LiPt7 (Fm-3m): calculated and measured properties

Lattice constant a
- calculated, r2SCAN: 7.8 Å
- calculated, PBEsol: 7.748 Å
- calculated, PBE: 7.848 Å
- calculated, LDA: 7.701 Å
- measured: 7.725 Å (diffraction)

Volume
- calculated, MACE-MPA-0 (machine-learned potential): 15.1 Å³/atom
- calculated, PBEsol: 14.55 Å³/atom
- calculated, RPBE: 15.41 Å³/atom
- calculated, LDA: 14.27 Å³/atom
- calculated, AM05: 14.44 Å³/atom
- calculated, PET-OMAD-S (machine-learned potential): 14.54 Å³/atom
- calculated, r2SCAN: 14.8 Å³/atom
- calculated, PBE: 15.13 Å³/atom
- calculated, GFN1-xTB (tight binding): 15.63 Å³/atom
- calculated, PET-OMat-S (machine-learned potential): 15.11 Å³/atom
- calculated, r2SCAN+SOC: 14.8 Å³/atom
- measured: 14.41 Å³/atom (diffraction)